Calculated properties

| Compound | Space group | System | Method | Remark | Electron work function [eV] | experiment |
|---|---|---|---|---|---|---|
| zirconium titanium nitride Zr<sub>2</sub>TiN | Immm, no. 71 | (100)-oriented surface, 6.6 Å thick | DFT (PBEsol) | - | 2.99 | - |
| WCo<sub>2</sub>Pt intermetallic | I-4m2, no. 119 | (100)-oriented surface, 7.3 Å thick | DFT (PBEsol) | - | 5.04 | - |
| Ca3Pt4Ga2 | C2/m | (110) surface, 7.8 Å film | r2SCAN meta-GGA | - | 3.35 | - |
| TiNiAg intermetallic | I4mm, no. 107 | (110)-oriented surface, 6.7 Å thick | HSE06 hybrid DFT | - | 4.40 | - |
| LaYBi intermetallic | P4/nmm, no. 129 | (100)-oriented surface, 9.2 Å thick | r²SCAN+SOC | - | 3.13 | - |
| strontium sulfide Sr<sub>4</sub>S<sub>3</sub> | R-3m, no. 166 | (10-11)-oriented surface, 10.9 Å thick | MS0 | - | 3.44 | - |
| tungsten germanide WGe<sub>2</sub> | - | thin film exposing the (101) face, t ≈ 12 Å, outermost Ge atoms replaced with As | DFT (PBEsol) | - | 4.77 | - |
| CoPt<sub>5</sub> intermetallic | Cmmm, no. 65 | (010)-oriented surface, 5.8 Å thick | HSE06 hybrid DFT | - | 5.55 | - |
| CoNi<sub>3</sub>Cu<sub>2</sub> intermetallic | P4mm, no. 99 | (110)-oriented surface, 5.2 Å thick | HSE06 hybrid DFT | doubtful: the cells may be in different spin or electronic states, so their differences needn't come from the stated change | 4.18 | - |
| Al2Cu | P21/m | (010) surface, 5.6 Å film | r2SCAN meta-GGA | - | 4.33 | - |
| CaYIr2Ga | Imm2 | (010) surface, 8.6 Å film | DFT (PBEsol) | - | 3.59 | - |
| Ba<sub>2</sub>LaAg<sub>6</sub> intermetallic | P6/mmm, no. 191 | (10-10)-oriented surface, 21.6 Å thick | HSE12s | - | 2.82 | - |
| MgAgSn intermetallic | I4/mmm, no. 139 | (110)-oriented surface, 4.5 Å thick | N12 | doubtful | 3.70 | - |
| hafnium copper silicide HfCuSi<sub>2</sub> | - | thin film exposing the (100) face, t ≈ 7 Å, outermost Cu atoms replaced with Au | r2SCAN meta-GGA | - | 4.73 | - |
| FePt<sub>2</sub>Au intermetallic | - | thin film exposing the (11-20) face, approximately 8 Å thick | DFT (PBEsol) | - | 5.01 | - |
| Ba<sub>2</sub>Au<sub>2</sub>Sn intermetallic | Immm, no. 71 | (010)-oriented surface, 9.6 Å thick | r2SCAN meta-GGA | - | 3.26 | - |
| ZrTa2Al4 | I4/mmm | (101) surface, 12.6 Å film | DFT-LDA | - | 4.69 | - |
| scandium nickel arsenide Sc<sub>2</sub>NiAs | Amm2, no. 38 | (010)-oriented surface, 7.3 Å thick | DFT-LDA | - | 3.82 | - |
| FeCo<sub>2</sub> intermetallic | C2/m, no. 12 | (110)-oriented surface, 10.2 Å thick | r2SCAN meta-GGA | - | 4.23 | - |
| Fe2Pt | - | (001) film, about 11 Å thick, with Ni for the outermost Fe | HSE06 hybrid DFT | doubtful | 4.56 | - |
| TaRh<sub>2</sub>Ga intermetallic | P4/mmm, no. 123 | (110)-oriented surface, 8.1 Å thick | HSE06 hybrid DFT | - | 4.57 | - |
| SrPt<sub>2</sub>CuGa intermetallic | I-4m2, no. 119 | (100)-oriented surface, 8.3 Å thick | DFT (PBEsol) | - | 3.73 | - |
| MgZr intermetallic | P4/nmm, no. 129 | (101)-oriented surface, 8.7 Å thick | r2SCAN meta-GGA | - | 3.54 | - |
| orthorhombic GaCeO3 | Pnma | (100) facet, 8.2 Å thin film | DFT (PBEsol) | - | 3.26 | - |
| RuNi2Cu | P-6m2 | (11-20) surface, 5.1 Å film | HSE06 hybrid DFT | doubtful | 4.35 | - |
| molybdenum carbide Mo<sub>2</sub>C | Pnnm, no. 58 | (010)-oriented surface, 10.4 Å thick | optB88-vdW | - | 3.34 | Mo2C (phase not stated): work function = 4.74 eV |
| Ta<sub>2</sub>WMo<sub>6</sub> intermetallic | C2/m, no. 12 | (001)-oriented surface, 9.8 Å thick | DFT (PBEsol) | - | 3.82 | - |
| Nb4SnC2S | P-6m2 | (11-20) surface, 6.5 Å film | HISS | - | 3.96 | - |
| MgPtNiAl | F-43m | (110) surface, 12.8 Å film | r²SCAN-L | - | 4.37 | - |
| iridium silicide IrSi | P2<sub>1</sub>/c, no. 14 | (100)-oriented surface, 16.8 Å thick | DFT (PBEsol) | - | 5.03 | IrSi (Pnma): work function = 5.08 eV (photoemission in UHV) |
| arsenopyrite-type IrN<sub>2</sub>(010) surface | - | 9.8 Å thick | TPSS | - | 4.72 | - |
| gold oxide AuO | I4<sub>1</sub>/a, no. 88 | (110)-oriented surface, 12.0 Å thick | DFT (PBEsol) | - | 6.07 | - |